Relaxed structures from a DFT study of interstitial Co in Dy2O3 (Ia-3)

They can include metastable forms and reference structures, such as a clean host or a free molecule. Learned potentials proposed many of the starting structures, and made any amorphous part.

A periodic cell (CoDy32O48, charge +1, net moment 2 μB), relaxed in DD-RSH-CAM with forces of up to 0.15 eV/Å left:
81
Lattice="0 0 -10.5989 0 10.5989 0 10.5989 0 0" pbc="T T T"
Dy 7.918 2.296 -10.597
Dy 2.632 2.98 -10.587
Dy 5.278 5.299 -10.585
Dy 10.583 5.282 -10.563
Dy 5.279 10.582 -10.584
Dy 10.56 10.587 -10.584
O 6.757 3.909 -9.561
O 3.783 1.361 -9.543
O 1.49 6.655 -9.527
O 9.027 9.195 -9.453
O 9.523 1.493 -9.211
O 1.032 3.785 -9.203
O 6.411 6.836 -9.193
O 4.211 9.083 -9.223
O 6.64 1.051 -9.083
O 3.908 4.254 -9.092
O 1.353 9.561 -9.106
O 9.19 6.415 -9.026
Dy 5.259 2.639 -8.281
Dy 0.076 7.945 -8.257
Dy 8.253 0.077 -7.92
Dy 7.605 5.187 -7.946
Dy 2.293 5.267 -7.923
Co 7.934 7.931 -7.928
Dy 2.965 10.597 -7.942
Dy 0 2.627 -7.587
Dy 5.185 7.921 -7.608
O 1.348 1.01 -6.772
O 9.218 4.213 -6.783
O 3.907 6.303 -6.76
O 6.667 9.453 -6.836
O 4.226 1.482 -6.664
O 6.334 3.771 -6.655
O 9.444 9.027 -6.673
O 1.049 6.783 -6.644
O 6.834 6.673 -6.418
O 9.102 1.355 -6.304
O 1.476 3.903 -6.323
O 3.767 9.21 -6.338
Dy 2.627 2.284 -5.278
Dy 7.939 2.969 -5.269
Dy 5.299 5.279 -5.282
Dy 10.577 5.282 -5.284
Dy 2.635 7.585 -5.262
Dy 5.273 10.582 -5.303
Dy 10.58 10.562 -5.277
Dy 7.915 8.257 -5.186
O 6.768 1.352 -4.256
O 3.801 3.914 -4.253
O 9.079 6.643 -4.215
O 1.477 9.2 -4.229
O 1.009 1.462 -3.913
O 9.539 3.786 -3.904
O 4.253 6.771 -3.913
O 6.299 9.107 -3.911
O 3.909 1.014 -3.804
O 6.66 4.229 -3.784
O 1.358 6.322 -3.787
O 9.207 9.527 -3.773
Dy 5.274 2.628 -2.98
Dy 10.592 7.921 -2.968
Dy 7.58 0.002 -2.638
Dy 2.974 5.278 -2.636
Dy 8.277 5.264 -2.627
Dy 2.282 10.588 -2.631
Dy 10.583 2.636 -2.284
Dy 5.266 7.944 -2.297
O 9.198 1.035 -1.482
O 1.349 4.252 -1.462
O 6.65 6.337 -1.492
O 3.899 9.542 -1.481
O 6.319 1.48 -1.363
O 4.248 3.805 -1.354
O 9.557 6.76 -1.355
O 1.007 9.093 -1.353
O 6.779 9.22 -1.051
O 1.459 1.353 -1.016
O 9.089 3.913 -1.01
O 3.783 6.662 -1.037
Dy 7.942 7.609 -0.077
Dy 2.625 8.279 -0.005

A periodic cell (CoDy32O48, charge -1), relaxed in DD-RSH-CAM with forces of up to 0.19 eV/Å left:
81
Lattice="0 0 -10.5989 0 10.5989 0 10.5989 0 0" pbc="T T T"
Dy 2.616 2.958 -10.568
O 3.909 1.401 -9.622
O 6.788 3.96 -9.576
O 1.514 6.672 -9.584
O 9.122 9.261 -9.567
O 9.405 1.606 -9.266
O 1.033 3.888 -9.253
O 6.355 6.813 -9.252
O 4.286 9.107 -9.257
O 1.377 9.434 -9.26
O 6.654 1.051 -9.132
O 3.931 4.261 -9.114
O 9.223 6.347 -9.128
Dy 5.327 2.678 -8.324
Dy 0.011 7.933 -8.254
Co 0.805 0.018 -7.971
Dy 3.211 0.017 -7.971
Dy 8.273 0.018 -7.97
Dy 2.315 5.317 -7.97
Dy 7.614 5.316 -7.97
Dy 0.01 2.701 -7.686
Dy 5.326 7.955 -7.616
O 9.223 4.287 -6.812
O 3.931 6.371 -6.826
O 6.654 9.582 -6.809
O 1.375 1.201 -6.681
O 4.285 1.526 -6.684
O 6.354 3.82 -6.688
O 1.032 6.746 -6.687
O 9.404 9.026 -6.674
O 9.122 1.373 -6.373
O 1.514 3.963 -6.357
O 6.789 6.674 -6.365
O 3.91 9.232 -6.318
Dy 2.616 7.675 -5.372
Dy 5.336 0.027 -5.291
Dy 2.653 2.346 -5.288
Dy 7.97 2.998 -5.332
Dy 0.009 5.301 -5.31
Dy 5.287 5.321 -5.321
Dy 7.923 8.275 -5.289
Dy 0.017 10.538 -5.313
O 6.826 1.401 -4.259
O 3.815 3.96 -4.258
O 9.105 6.67 -4.262
O 1.511 9.229 -4.216
O 9.547 3.81 -3.951
O 4.25 6.827 -3.964
O 1.059 1.502 -3.936
O 6.341 9.138 -3.927
O 3.949 1.079 -3.815
O 6.672 4.278 -3.828
O 1.378 6.363 -3.826
O 9.226 9.531 -3.802
Dy 5.306 2.678 -3
Dy 0.011 7.961 -2.992
Dy 2.324 0.018 -2.671
Dy 7.636 0.017 -2.671
Dy 2.989 5.316 -2.671
Dy 8.288 5.317 -2.671
Dy 0.012 2.673 -2.349
Dy 5.307 7.955 -2.341
O 9.226 1.103 -1.54
O 1.378 4.272 -1.516
O 6.672 6.356 -1.512
O 3.949 9.553 -1.528
O 6.341 1.497 -1.415
O 4.251 3.808 -1.377
O 9.548 6.823 -1.39
O 1.059 9.131 -1.405
O 1.51 1.405 -1.125
O 9.104 3.963 -1.08
O 3.815 6.674 -1.084
O 6.826 9.233 -1.083
Dy 5.336 0.009 -0.052
Dy 7.924 2.359 -0.051
Dy 2.654 8.288 -0.053
Dy 0.017 0.095 -0.029
Dy 0.008 5.332 -0.031
Dy 5.286 5.314 -0.019
Dy 7.97 7.636 -0.01

A periodic cell (CoDy32O48, charge +3, net moment 2 μB), relaxed in DD-RSH-CAM with forces of up to 0.11 eV/Å left:
81
Lattice="0 0 -10.5989 0 10.5989 0 10.5989 0 0" pbc="T T T"
O 3.803 1.38 -9.563
O 6.752 3.912 -9.621
O 1.474 6.68 -9.518
O 4.195 9.089 -9.255
O 9.539 1.478 -9.224
O 1.044 3.807 -9.216
O 6.447 6.875 -9.238
O 8.783 9.098 -9.239
O 6.645 1.089 -9.076
O 3.922 4.292 -9.123
O 1.337 9.609 -9.128
O 9.102 6.619 -8.838
Dy 5.248 2.668 -8.302
Dy 0.177 8 -8.204
Dy 2.987 0.027 -7.968
Dy 7.639 5.091 -8.006
Dy 8.258 0.206 -7.891
Dy 2.311 5.27 -7.929
Co 7.949 7.948 -7.949
Dy 5.121 7.895 -7.693
Dy 0.051 2.629 -7.595
O 6.796 9.277 -7.059
O 1.377 1.005 -6.774
O 9.252 4.208 -6.821
O 3.962 6.287 -6.769
O 4.254 1.49 -6.681
O 6.359 3.819 -6.673
O 7.115 6.798 -6.658
O 9.45 9.021 -6.659
O 1.103 6.807 -6.642
O 3.824 9.216 -6.379
O 9.146 1.385 -6.276
O 1.496 3.917 -6.334
Dy 5.249 0.015 -5.287
Dy 2.639 2.296 -5.298
Dy 7.968 2.996 -5.268
Dy 5.268 5.227 -5.262
Dy 0.002 5.299 -5.299
Dy 2.678 7.601 -5.258
Dy 0.018 10.587 -5.264
Dy 7.981 8.274 -5.124
O 6.782 1.361 -4.306
O 3.827 3.921 -4.274
O 9.091 6.65 -4.202
O 1.515 9.211 -4.237
O 6.316 9.121 -3.966
O 1.048 1.487 -3.914
O 9.559 3.814 -3.916
O 4.295 6.77 -3.937
O 3.938 1.017 -3.83
O 6.678 4.242 -3.796
O 1.384 6.332 -3.807
O 9.245 9.535 -3.764
Dy 5.299 2.636 -2.986
Dy 0.037 7.925 -2.969
Dy 7.603 0.038 -2.671
Dy 2.306 0.003 -2.65
Dy 2.993 5.294 -2.648
Dy 8.294 5.259 -2.627
Dy -0.001 2.661 -2.312
Dy 5.261 7.971 -2.329
O 9.22 1.055 -1.502
O 1.361 4.28 -1.468
O 6.652 6.361 -1.534
O 3.915 9.564 -1.491
O 6.338 1.483 -1.382
O 4.251 3.81 -1.384
O 1.004 9.126 -1.361
O 9.582 6.775 -1.332
O 3.783 6.685 -1.061
O 6.807 9.246 -1.096
O 1.471 1.376 -1.025
O 9.115 3.936 -0.992
Dy 7.916 7.622 -0.174
Dy 0.03 0.07 -0.036
Dy 7.929 2.301 -0.03
Dy 2.66 3.001 0
Dy 0.05 5.282 -0.011
Dy 5.28 5.309 -0.035
Dy 2.62 8.295 -0.041
Dy 5.296 10.597 0.001

A periodic cell (CoDy32O48, charge +3, net moment 4 μB), relaxed in DD-RSH-CAM:
81
Lattice="0 0 -10.5989 0 10.5989 0 10.5989 0 0" pbc="T T T"
Dy 0.041 5.286 -10.588
O 3.803 1.386 -9.566
O 6.756 3.936 -9.622
O 1.511 6.669 -9.518
O 4.189 9.097 -9.257
O 9.523 1.481 -9.221
O 1.056 3.795 -9.212
O 6.536 6.979 -9.187
O 8.744 9.106 -9.25
O 6.637 1.107 -9.089
O 3.931 4.297 -9.125
O 1.325 9.601 -9.125
O 9.178 6.541 -8.908
Dy 5.249 2.676 -8.298
Dy 0.189 7.954 -8.221
Dy 2.977 0.037 -7.972
Dy 7.682 5.082 -8.009
Dy 8.216 0.215 -7.888
Dy 2.322 5.26 -7.925
Co 7.949 7.948 -7.949
Dy 5.109 7.942 -7.676
Dy 0.05 2.621 -7.599
O 6.719 9.354 -6.989
O 1.368 1 -6.772
O 9.26 4.19 -6.808
O 3.974 6.295 -6.772
O 4.242 1.502 -6.685
O 6.375 3.816 -6.676
O 9.361 8.917 -6.709
O 1.11 6.799 -6.64
O 7.153 6.79 -6.647
O 3.788 9.227 -6.379
O 9.142 1.362 -6.275
O 1.496 3.911 -6.331
Dy 5.257 0.011 -5.309
Dy 2.639 2.295 -5.295
Dy 7.972 2.988 -5.262
Dy 5.283 5.231 -5.272
Dy 0.005 5.292 -5.292
Dy 2.683 7.597 -5.255
Dy 0.017 10.577 -5.267
Dy 7.945 8.265 -5.092
O 6.774 1.366 -4.304
O 3.83 3.925 -4.275
O 9.092 6.645 -4.196
O 1.51 9.205 -4.242
O 1.028 1.466 -3.923
O 9.562 3.811 -3.911
O 4.304 6.767 -3.937
O 6.291 9.133 -3.946
O 3.929 1.024 -3.829
O 6.681 4.244 -3.798
O 1.389 6.331 -3.809
O 9.24 9.533 -3.782
Dy 5.298 2.64 -2.991
Dy 0.04 7.922 -2.977
Dy 7.6 0.044 -2.674
Dy 2.302 0 -2.65
Dy 2.996 5.298 -2.649
Dy 8.297 5.253 -2.624
Dy 0.001 2.657 -2.307
Dy 5.259 7.973 -2.321
O 9.216 1.053 -1.5
O 1.369 4.274 -1.469
O 6.657 6.363 -1.516
O 3.91 9.565 -1.489
O 6.336 1.486 -1.387
O 4.271 3.831 -1.375
O 9.606 6.763 -1.353
O 0.994 9.129 -1.361
O 3.789 6.691 -1.056
O 6.805 9.251 -1.103
O 1.469 1.372 -1.023
O 9.124 3.931 -0.994
Dy 7.952 7.63 -0.206
Dy 5.294 0.005 -0.006
Dy 0.015 0.066 -0.026
Dy 7.926 2.309 -0.036
Dy 2.66 3.002 -0.003
Dy 5.281 5.319 -0.031
Dy 2.616 8.299 -0.043

A periodic cell (CoDy32O48, charge +2, net moment 1 μB), relaxed in DD-RSH-CAM:
81
Lattice="0 0 -10.5989 0 10.5989 0 10.5989 0 0" pbc="T T T"
Dy 5.299 -0.001 -10.598
Dy 0.023 5.293 -10.579
O 3.804 1.381 -9.563
O 6.759 3.924 -9.604
O 1.496 6.676 -9.525
O 4.206 9.096 -9.251
O 8.905 9.156 -9.337
O 9.537 1.501 -9.226
O 1.048 3.808 -9.21
O 6.432 6.873 -9.233
O 6.651 1.084 -9.088
O 3.925 4.285 -9.118
O 1.346 9.593 -9.126
O 9.153 6.534 -8.932
Dy 5.26 2.665 -8.302
Dy 0.147 7.978 -8.231
Dy 2.983 0.023 -7.97
Dy 7.635 5.136 -7.988
Dy 8.262 0.16 -7.909
Dy 2.316 5.274 -7.927
Co 7.949 7.948 -7.949
Dy 5.151 7.918 -7.666
Dy 0.038 2.632 -7.595
O 6.745 9.362 -6.965
O 1.374 1.012 -6.779
O 9.246 4.213 -6.809
O 3.953 6.302 -6.771
O 4.251 1.489 -6.687
O 6.361 3.796 -6.671
O 9.465 9.023 -6.664
O 6.992 6.74 -6.56
O 1.093 6.8 -6.646
O 3.803 9.22 -6.372
O 9.138 1.374 -6.293
O 1.494 3.916 -6.333
Dy 5.276 0.004 -5.318
Dy 2.648 2.297 -5.294
Dy 7.971 2.988 -5.273
Dy -0.001 5.298 -5.299
Dy 5.32 5.276 -5.288
Dy 2.672 7.599 -5.264
Dy 0.013 10.578 -5.277
Dy 7.96 8.271 -5.156
O 6.786 1.361 -4.3
O 3.837 3.931 -4.285
O 9.094 6.652 -4.211
O 1.508 9.211 -4.235
O 6.316 9.119 -3.954
O 1.044 1.487 -3.915
O 9.563 3.808 -3.913
O 4.294 6.78 -3.937
O 3.937 1.018 -3.831
O 6.688 4.246 -3.801
O 1.383 6.333 -3.807
O 9.236 9.537 -3.772
Dy 5.296 2.643 -3.002
Dy 0.028 7.928 -2.976
Dy 7.598 0.031 -2.669
Dy 3 5.289 -2.656
Dy 2.299 0.008 -2.642
Dy 8.299 5.266 -2.629
Dy 0.003 2.654 -2.296
Dy 5.271 7.968 -2.322
O 9.209 1.051 -1.497
O 1.361 4.279 -1.468
O 6.661 6.359 -1.526
O 3.916 9.563 -1.491
O 6.334 1.489 -1.385
O 4.254 3.81 -1.383
O 1.005 9.116 -1.361
O 9.582 6.777 -1.344
O 3.791 6.685 -1.063
O 6.803 9.245 -1.087
O 1.461 1.366 -1.012
O 9.112 3.936 -0.999
Dy 7.937 7.625 -0.142
Dy 10.577 0.021 -0.01
Dy 7.926 2.309 -0.025
Dy 2.651 3 -0.004
Dy 5.286 5.318 -0.021
Dy 2.626 8.297 -0.035

A periodic cell (CoDy32O48, charge +2, net moment 3 μB), relaxed in DD-RSH-CAM with forces of up to 0.11 eV/Å left:
81
Lattice="0 0 -10.5989 0 10.5989 0 10.5989 0 0" pbc="T T T"
Dy 0.019 5.29 -10.579
O 3.807 1.382 -9.564
O 6.766 3.934 -9.594
O 1.512 6.671 -9.533
O 8.966 9.187 -9.396
O 9.536 1.513 -9.227
O 1.054 3.801 -9.213
O 6.494 6.924 -9.192
O 4.215 9.091 -9.244
O 6.654 1.084 -9.093
O 3.932 4.288 -9.116
O 1.363 9.594 -9.128
O 9.188 6.494 -8.968
Dy 5.263 2.664 -8.299
Dy 0.156 7.971 -8.264
Dy 2.984 0.027 -7.967
Dy 7.634 5.138 -7.971
Dy 8.263 0.159 -7.926
Dy 2.315 5.27 -7.929
Co 7.949 7.948 -7.948
Dy 0.035 2.634 -7.598
Dy 5.142 7.925 -7.633
O 6.709 9.402 -6.929
O 1.367 1.009 -6.781
O 9.244 4.213 -6.803
O 3.936 6.303 -6.769
O 4.244 1.497 -6.684
O 6.362 3.784 -6.67
O 1.084 6.805 -6.653
O 9.404 8.972 -6.705
O 6.932 6.709 -6.501
O 3.787 9.225 -6.364
O 9.131 1.363 -6.303
O 1.492 3.915 -6.332
Dy 5.279 0.008 -5.319
Dy 2.642 2.297 -5.294
Dy 7.966 2.981 -5.272
Dy 0 5.298 -5.299
Dy 5.317 5.275 -5.29
Dy 2.667 7.595 -5.262
Dy 0.005 10.571 -5.285
Dy 7.925 8.261 -5.141
O 6.782 1.365 -4.286
O 3.829 3.93 -4.275
O 9.094 6.653 -4.216
O 1.496 9.207 -4.246
O 1.024 1.468 -3.929
O 9.563 3.806 -3.916
O 4.291 6.78 -3.932
O 6.305 9.13 -3.937
O 3.93 1.023 -3.828
O 6.684 4.243 -3.799
O 1.381 6.333 -3.807
O 9.227 9.533 -3.787
Dy 5.293 2.644 -2.997
Dy 0.024 7.928 -2.978
Dy 7.599 0.031 -2.663
Dy 3.001 5.297 -2.65
Dy 2.297 0 -2.648
Dy 8.298 5.266 -2.635
Dy 0.005 2.653 -2.301
Dy 5.274 7.968 -2.32
O 9.213 1.054 -1.499
O 1.369 4.275 -1.47
O 6.67 6.363 -1.511
O 3.917 9.563 -1.491
O 6.334 1.491 -1.382
O 4.274 3.829 -1.369
O 9.592 6.766 -1.361
O 1.008 9.116 -1.366
O 3.802 6.689 -1.052
O 6.803 9.243 -1.082
O 1.47 1.367 -1.023
O 9.115 3.932 -1.012
Dy 7.973 7.635 -0.157
Dy 5.299 -0.001 0.001
Dy 10.58 0.022 -0.008
Dy 7.931 2.316 -0.026
Dy 2.656 3 -0.004
Dy 5.294 5.325 -0.013
Dy 2.631 8.301 -0.036

A periodic cell (CoDy32O48, charge +4, net moment 3 μB), relaxed in DD-RSH-CAM with forces of up to 0.17 eV/Å left:
81
Lattice="0 0 -10.5989 0 10.5989 0 10.5989 0 0" pbc="T T T"
O 3.79 1.386 -9.56
O 6.741 3.928 -9.618
O 1.505 6.664 -9.56
O 9.514 1.524 -9.256
O 4.219 9.088 -9.25
O 1.049 3.799 -9.219
O 6.568 6.982 -9.159
O 8.937 9.134 -9.217
O 1.384 9.63 -9.157
O 6.615 1.109 -9.112
O 3.921 4.309 -9.119
O 9.126 6.575 -8.772
Dy 5.223 2.675 -8.302
Dy 0.26 7.97 -8.334
Dy 2.994 0.033 -7.956
Dy 8.201 0.259 -8
Dy 7.629 5.022 -7.958
Co 7.962 7.822 -7.962
Dy 2.309 5.269 -7.933
Dy 5.111 7.905 -7.656
Dy 0.051 2.618 -7.609
O 6.973 9.191 -7.078
O 1.363 0.996 -6.761
O 9.248 4.158 -6.806
O 3.928 6.305 -6.777
O 4.234 1.508 -6.672
O 6.355 3.749 -6.661
O 1.068 6.862 -6.654
O 9.452 8.703 -6.627
O 6.987 6.662 -6.542
O 3.864 9.231 -6.365
O 9.11 1.302 -6.313
O 1.483 3.93 -6.345
Dy 2.636 2.335 -5.297
Dy 7.97 2.966 -5.255
Dy 5.3 5.253 -5.296
Dy 10.588 5.303 -5.307
Dy 2.673 7.617 -5.258
Dy 0.03 0.052 -5.2
Dy 5.21 0.067 -5.237
Dy 7.839 8.176 -5.038
O 6.766 1.372 -4.284
O 3.825 3.941 -4.274
O 9.089 6.642 -4.183
O 1.5 9.233 -4.243
O 1.03 1.497 -3.921
O 9.564 3.812 -3.92
O 4.305 6.783 -3.943
O 6.261 9.144 -3.938
O 3.916 1.057 -3.813
O 6.687 4.256 -3.801
O 1.382 6.348 -3.824
O 9.198 9.505 -3.828
Dy 5.295 2.677 -2.985
Dy 0.032 7.934 -2.981
Dy 7.601 0.053 -2.675
Dy 2.993 5.308 -2.667
Dy 2.3 0.018 -2.638
Dy 8.293 5.256 -2.621
Dy 0 2.671 -2.309
Dy 5.252 7.969 -2.311
O 9.218 1.058 -1.52
O 1.367 4.284 -1.475
O 6.676 6.389 -1.499
O 3.908 9.571 -1.504
O 6.326 1.498 -1.395
O 4.272 3.85 -1.367
O 1.001 9.137 -1.367
O 9.597 6.787 -1.324
O 3.796 6.693 -1.064
O 6.811 9.27 -1.091
O 1.471 1.387 -1.031
O 9.121 3.94 -1.007
Dy 7.954 7.681 -0.195
Dy 7.915 2.333 -0.071
Dy 2.647 8.311 -0.063
Dy 5.272 0.017 -0.024
Dy 0.018 0.074 -0.031
Dy 2.658 3.006 -0.008
Dy 0.051 5.264 -0.023
Dy 5.277 5.32 -0.035

A periodic cell (CoDy32O48, charge +5, net moment 4 μB), relaxed in DD-RSH-CAM with forces of up to 0.18 eV/Å left:
81
Lattice="0 0 -10.5989 0 10.5989 0 10.5989 0 0" pbc="T T T"
Dy 5.256 0.063 -10.596
Dy 8.002 7.441 -10.516
O 3.748 1.377 -9.587
O 6.802 3.927 -9.553
O 1.514 6.684 -9.504
O 9.01 9.139 -9.513
Co 1.064 1.431 -9.394
O 9.725 1.401 -9.328
O 1.075 3.451 -9.264
O 6.348 6.785 -9.202
O 4.222 9.098 -9.244
O 1.228 9.893 -9.159
O 6.698 1.051 -9.119
O 3.935 4.274 -9.148
O 9.272 6.245 -9.057
Dy 5.325 2.676 -8.276
Dy 10.552 7.843 -8.232
Dy 2.343 5.277 -7.903
Dy 7.55 5.306 -7.907
Dy 3.191 10.558 -7.897
Dy 8.286 10.584 -7.905
Dy 5.317 7.928 -7.59
O 1.279 1.046 -7.531
Dy 10.392 2.85 -7.47
O 3.912 6.32 -6.802
O 6.679 9.565 -6.771
O 4.218 1.484 -6.663
O 6.316 3.803 -6.665
O 9.134 4.383 -6.679
O 1.044 6.765 -6.664
O 9.576 9.1 -6.66
O 9.136 1.407 -6.328
O 1.417 3.872 -6.345
O 6.775 6.696 -6.319
O 3.833 9.202 -6.313
Dy 2.697 2.37 -5.254
Dy 7.911 3.041 -5.252
Dy 5.308 5.309 -5.304
Dy 2.647 7.603 -5.311
Dy 7.955 8.274 -5.284
Dy 5.293 10.59 -5.273
Dy 10.572 10.566 -5.265
Dy 10.594 5.331 -5.232
O 6.763 1.409 -4.311
O 3.793 3.924 -4.28
O 9.117 6.699 -4.203
O 1.533 9.254 -4.242
O 1.086 1.484 -3.918
O 9.554 3.812 -3.884
O 4.248 6.799 -3.942
O 6.393 9.134 -3.863
O 3.917 1.055 -3.774
O 6.673 4.289 -3.785
O 1.391 6.36 -3.797
O 9.282 9.601 -3.797
Dy 5.317 2.67 -3.013
Dy 0.032 7.91 -3.002
Dy 7.605 0.116 -2.797
Dy 2.996 5.304 -2.691
Dy 2.335 10.57 -2.66
Dy 8.292 5.319 -2.637
Dy 5.264 7.895 -2.413
Dy 10.589 2.693 -2.32
O 9.173 1.102 -1.592
O 1.433 4.21 -1.494
O 6.698 6.466 -1.493
O 4 9.53 -1.514
O 6.345 1.481 -1.383
O 4.366 3.883 -1.436
O 9.639 6.779 -1.321
O 1.098 9.067 -1.339
O 3.812 6.663 -1.077
O 9.127 3.941 -1.027
O 7.07 9.306 -0.963
O 1.335 1.312 -0.613
Dy 10.185 10.284 -0.341
Dy 2.857 3.113 -0.104
Dy 2.739 8.193 -0.056
Dy 7.932 2.339 -0.02
Dy 0.043 5.259 -0.019
Dy 5.351 5.333 -0.006

A periodic cell (CoDy32O48, charge +5, net moment 2 μB), relaxed in HSE06 with forces of up to 0.13 eV/Å left:
81
Lattice="0 0 -10.5989 0 10.5989 0 10.5989 0 0" pbc="T T T"
O 3.81 1.373 -9.561
O 6.771 3.912 -9.576
O 1.495 6.682 -9.577
O 9.092 9.169 -9.523
O 1.006 3.824 -9.257
O 6.672 1.087 -9.162
O 6.301 6.779 -9.235
O 4.236 9.122 -9.231
O 3.9 4.25 -9.124
O 9.184 6.239 -9.146
O 9.819 1.202 -8.974
O 1.29 9.603 -9.03
Dy 10.554 7.715 -8.362
Dy 5.267 2.677 -8.309
Dy 8.019 10.473 -8.06
Dy 3.115 0.006 -7.962
Dy 2.34 5.303 -7.974
Dy 7.547 5.294 -7.972
Co 0.143 10.552 -7.933
Dy 0.018 2.89 -7.64
Dy 5.264 7.902 -7.615
O 1.214 1.005 -6.845
O 9.187 4.259 -6.779
O 3.873 6.368 -6.774
O 9.877 9.352 -6.823
O 6.677 9.465 -6.754
O 4.227 1.485 -6.674
O 6.281 3.824 -6.684
O 0.964 6.755 -6.692
O 1.51 3.906 -6.379
O 3.806 9.237 -6.354
O 8.847 1.281 -6.34
O 6.767 6.658 -6.328
Dy 5.269 5.265 -5.36
Dy 2.524 7.686 -5.404
Dy 2.694 2.351 -5.277
Dy 7.875 3.102 -5.271
Dy 0.01 5.276 -5.255
Dy 7.898 8.233 -5.25
Dy 5.277 10.585 -5.288
Dy 10.552 0.068 -5.016
O 6.871 1.34 -4.324
O 9.124 6.657 -4.269
O 3.771 3.971 -4.25
O 1.448 9.287 -4.249
O 4.246 6.979 -3.992
O 1.093 1.559 -3.92
O 9.536 3.785 -3.928
O 6.32 9.029 -3.932
O 3.968 1.066 -3.802
O 6.63 4.286 -3.818
O 1.444 6.369 -3.835
O 9.186 9.508 -3.78
Dy 5.293 2.684 -2.984
Dy 0.011 7.899 -2.992
Dy 2.369 0.01 -2.642
Dy 2.919 5.226 -2.601
Dy 8.271 5.301 -2.649
Dy 7.575 10.584 -2.642
Dy 10.575 2.656 -2.304
Dy 5.34 7.979 -2.226
O 9.184 1.039 -1.49
O 1.357 4.226 -1.517
O 6.659 6.331 -1.496
O 3.939 9.558 -1.488
O 6.354 1.529 -1.404
O 4.217 3.764 -1.377
O 9.542 6.802 -1.387
O 1.093 9.042 -1.386
O 3.784 6.668 -1.129
O 1.451 1.316 -1.045
O 9.089 3.913 -1.047
O 6.803 9.243 -1.016
Dy 10.535 10.473 -0.235
Dy 7.88 2.337 -0.063
Dy 10.578 5.295 -0.071
Dy 5.265 0.029 -0.043
Dy 2.629 2.945 -0.002
Dy 5.282 5.27 -0.022
Dy 7.911 7.56 -0.013
Dy 2.693 8.251 -0.035

A periodic cell (CoDy32O48, charge +4, net moment 5 μB), relaxed in HSE06 with forces of up to 0.11 eV/Å left:
81
Lattice="0 0 -10.5989 0 10.5989 0 10.5989 0 0" pbc="T T T"
O 3.789 1.382 -9.563
O 6.744 3.924 -9.614
O 1.498 6.674 -9.554
O 9.529 1.532 -9.259
O 8.961 9.156 -9.282
O 1.045 3.799 -9.218
O 6.547 6.961 -9.17
O 4.228 9.077 -9.247
O 1.39 9.639 -9.157
O 6.623 1.095 -9.096
O 3.917 4.314 -9.112
O 9.126 6.575 -8.777
Dy 5.221 2.67 -8.306
Dy 0.243 8.001 -8.335
Dy 3.002 0.031 -7.957
Dy 8.232 0.248 -8.007
Dy 7.613 5.026 -7.952
Co 7.954 7.819 -7.974
Dy 2.299 5.273 -7.94
Dy 0.052 2.623 -7.605
Dy 5.104 7.89 -7.645
O 6.967 9.203 -7.085
O 1.367 0.996 -6.768
O 9.244 4.171 -6.809
O 3.909 6.302 -6.774
O 4.24 1.506 -6.672
O 6.349 3.745 -6.658
O 1.042 6.88 -6.647
O 9.46 8.789 -6.635
O 6.95 6.657 -6.525
O 3.864 9.228 -6.358
O 9.112 1.307 -6.31
O 1.486 3.936 -6.341
Dy 2.638 2.331 -5.3
Dy 7.969 2.966 -5.253
Dy 5.293 5.251 -5.291
Dy 10.587 5.297 -5.297
Dy 0.033 0.043 -5.209
Dy 5.217 0.067 -5.235
Dy 2.667 7.616 -5.247
Dy 7.872 8.182 -5.055
O 6.773 1.369 -4.285
O 3.819 3.936 -4.269
O 9.086 6.637 -4.185
O 1.509 9.235 -4.241
O 6.273 9.132 -3.952
O 1.033 1.5 -3.92
O 9.564 3.808 -3.919
O 4.298 6.784 -3.944
O 3.92 1.049 -3.811
O 6.682 4.255 -3.799
O 1.38 6.34 -3.817
O 9.211 9.511 -3.81
Dy 5.297 2.671 -2.983
Dy 0.035 7.932 -2.978
Dy 7.602 0.047 -2.675
Dy 2.994 5.306 -2.662
Dy 2.302 0.015 -2.634
Dy 8.289 5.253 -2.62
Dy 0 2.673 -2.305
Dy 5.255 7.964 -2.317
O 9.22 1.058 -1.524
O 1.366 4.289 -1.476
O 6.671 6.381 -1.504
O 3.918 9.572 -1.507
O 6.325 1.496 -1.39
O 4.271 3.839 -1.364
O 1.004 9.131 -1.368
O 9.596 6.787 -1.325
O 3.793 6.688 -1.059
O 6.811 9.264 -1.092
O 1.476 1.388 -1.031
O 9.114 3.94 -1.001
Dy 7.95 7.676 -0.198
Dy 7.915 2.327 -0.065
Dy 2.651 8.312 -0.063
Dy 5.277 0.014 -0.021
Dy 0.021 0.069 -0.038
Dy 2.655 3.007 -0.003
Dy 0.05 5.264 -0.024
Dy 5.276 5.311 -0.038
